Simulation summary

When orthorhombic BaPbO3 is calculated with DFT (LDA), the calculated largest spacing between adjacent energy levels near the Fermi level is 0.237 eV and the calculated occupied-unoccupied gap is 0.237 eV.
We ran DFT-HSE06 on Mg3MnO4 (1 0 0) (space group I4/mmm) (6.4 Å thick film) (remark: not the ground state) and found that its calculated VBM–CBM gap is 1.9 eV.
When chalcopyrite ZnGeAs2 (space group I-42d) is calculated with DFT-r2SCAN, the calculated largest spacing between adjacent energy levels near the Fermi level is 0.575 eV and the calculated occupied-unoccupied gap is 0.575 eV. Experiment gives ZnGeAs2 (I-42d) a band gap of 1.15 eV.
We ran DFT-HSE06 on neutral antisite P on the As sublattice (PAs) in Al3PAsSb (space group C222) (72-atom supercell) and found that its calculated largest spacing between adjacent energy levels near the Fermi level is 1.602 eV and its calculated occupied-unoccupied gap is 1.602 eV.
When In4AlN2As3 (space group Cm) is calculated with DFT-r2SCAN, the lattice constant a is 6.800 angstrom, the lattice constant b is 3.927 angstrom and the c is 16.41 angstrom.
We ran DFT-r2SCAN on TiSn2 (0 1 0) (space group Fddd) (4.8 Å thick film) and found that its mean nearest-neighbor separation is 2.765 angstrom, its separation of the film's two opposite outermost atomic planes is 3.150 angstrom and its closest atom–atom distance is 2.553 angstrom.
When Ta5W (1 1 0) (space group P4/mmm) (4.6 Å thick film) is calculated with r2SCAN+SOC, the electron work function is 4.7 eV.
We ran DFT-r2SCAN on a neutral Si vacancy (4-fold site) in YNi3Si3 (space group I4/mmm) (28-atom cell) and found that its mean outward relaxation of the nearest neighbours around the defect is -0.111 angstrom and its maximum change in position of a host atom is 0.111 angstrom.
We ran DFT-PBEsol on Ba3Mg6Pt3AgAu2 (space group Fmm2) and found that its mean Ag–neighbor distance (5 nearest neighbors) is 2.823 angstrom.
When Ti2VC3 (space group I4/mmm) is calculated with BEEF-vdW, the formation energy per atom is -0.7 eV atom⁻¹.
We ran MACE-MPA-0 (machine-learned potential) on NaSi3Ge3 (space group Cmc21) (remark: doubtful: it relaxed to a cell whose proportions differ from the given one's by over 8%) and found that its transverse acoustic velocity vT in polycrystalline form is 2.774 km/s and its Debye temperature (elastic) is 335.3 K.
When a neutral Ca vacancy in Ca2CoIn8 (space group P4/mmm) (33-atom cell, from the pure elements) is calculated with DFT (LDA) (remark: doubtful: it includes the strain energy of another functional's geometry), the formation energy E_f is 2.4 eV.